DFT results

hcp silver, relaxed from hcp by PET-OMAD-S (machine-learned potential) => cell volume per atom 17 Å3/atom [lab value: volume 17.81 Å³/atom (diffraction)]